* Co₅PtFeMn (Pmmm), uniaxial strain ∥ [001]: -3.6%, transverse dimensions constant: PBEsol (remark: doubtful) magnetic moment per atom 1.3 Bohr magnetons per atom
* FeInSr₂O₅ (Ima2): r2SCAN magnetic moment per atom 0.0 Bohr magnetons per atom
* HgMnSSe (P3m1), 2 GPa: PBE magnetic moment per atom 1.2 Bohr magnetons per atom
* AlMn₃ (I4/mmm), (001)-plane biaxial strain: -2%: r2SCAN magnetic moment per atom 0.5 Bohr magnetons per atom
* VCrO₃ (R3c): HSEsol magnetic moment per atom 0.2 Bohr magnetons per atom
* SrMn2As2 (P-3m1), +1.6% biaxial strain in the (0001) plane: r2SCAN magnetic moment per atom 0.0 Bohr magnetons per atom
* Mn2FeTe3 (R-3c): PBE magnetic moment per atom 1.4 Bohr magnetons per atom
* CoCu₂Se₃ (P-6m2): PBE+rVV10L magnetic moment per atom 0.3 Bohr magnetons per atom
* Sb₂RuCoO₆ (P4mm), 1 GPa: LDA+U magnetic moment per atom 0.3 Bohr magnetons per atom
* B2 AlFe, (001)-plane biaxial strain: +1.6%: LDA magnetic moment per atom 0.4 Bohr magnetons per atom
* NiPtCo₂Fe₂ (Amm2), (001)-plane biaxial strain: +2%: PBE magnetic moment per atom 1.7 Bohr magnetons per atom
* CeAsS (P4/nmm): PBE magnetic moment per atom 0.2 Bohr magnetons per atom
* Ni₆PtFe (P4/mmm): PBEsol magnetic moment per atom 0.8 Bohr magnetons per atom
* CrCdF₄ (I4/mcm), +1.5% shear, axes [110] and [001]: LDA+U magnetic moment per atom 0.7 Bohr magnetons per atom
* NiBr₂ (R-3m), (0001)-plane biaxial strain: +0.8%: vdW-DF-C09 magnetic moment per atom 0.7 Bohr magnetons per atom
* KMnHf2F11 (P-1): PBE+U magnetic moment per atom 0.3 Bohr magnetons per atom
* YCuV3O8 (P3m1): PBE+U magnetic moment per atom 0.2 Bohr magnetons per atom
* CoPdCu (P-3m1), +1.5% biaxial strain in the (0001) plane, other dimensions held: PW91 magnetic moment per atom 0.6 Bohr magnetons per atom
* K2CuFeF6 (P4/mmm): PBE magnetic moment per atom 0.5 Bohr magnetons per atom
* L12-ordered PtFe₃: PBEsol magnetic moment per atom 2.0 Bohr magnetons per atom; vs experimental value: Fe0.75Pt0.25 (alloy, Fm-3m): saturation moment per atom 2.27 μB (experiment)
* VCrLa₂O₆ (R-3): PBEsol (remark: not the ground state) magnetic moment per atom 0.5 Bohr magnetons per atom
* Li2Mn3SbO8 (P31c): r2SCAN magnetic moment per atom 0.9 Bohr magnetons per atom
* VZrN₂ (P4/mmm), using the ZrNbN₂ cell parameters: LDA (remark: doubtful) magnetic moment per atom 0.1 Bohr magnetons per atom
* LaVO3 (Pm-3m), on the lattice of NdVO3: PBEsol (remark: doubtful) magnetic moment per atom 0.1 Bohr magnetons per atom
* Fe₅B₂Si (I4/mcm): LAK magnetic moment per atom 1.5 Bohr magnetons per atom; vs experimental value: net moment 1.13 μB/atom (at 5 K, from the magnetisation in 5 T, on a polycrystal)
* MnAs (P63/mmc), started as wurtzite: PBE (remark: not the ground state) magnetic moment per atom 1.6 Bohr magnetons per atom; vs experimental value: saturation moment per atom 1.7 μB (NiAs type, extrapolated to 0 K, magnetization)
* Ga₉Cr₃C₅ (Amm2): PBE magnetic moment per atom 0.1 Bohr magnetons per atom
* NiAs-type CrTe (P63/mmc), spins ferromagnetic: r2SCAN magnetic moment per atom 2.0 Bohr magnetons per atom; vs experimental value: CrTe (P63/mmc): saturation moment per atom 1.2 μB (extrapolated to 0 K)
* NiCoK₂O₃ (C2/c): r2SCAN magnetic moment per atom 0.0 Bohr magnetons per atom
* Ba2TiVO6 (P4/mmm), +3% uniaxial strain along [001]: r2SCAN magnetic moment per atom 0.1 Bohr magnetons per atom
* VPdRb₃O₄ (Cmcm): PBE+U magnetic moment per atom 0.0 Bohr magnetons per atom
* L21 GaCo₂Mn: PBE magnetic moment per atom 1.0 Bohr magnetons per atom; vs experimental value: saturation moment per atom 1.012 μB (L21 full Heusler (Cu2MnAl type), magnetometry)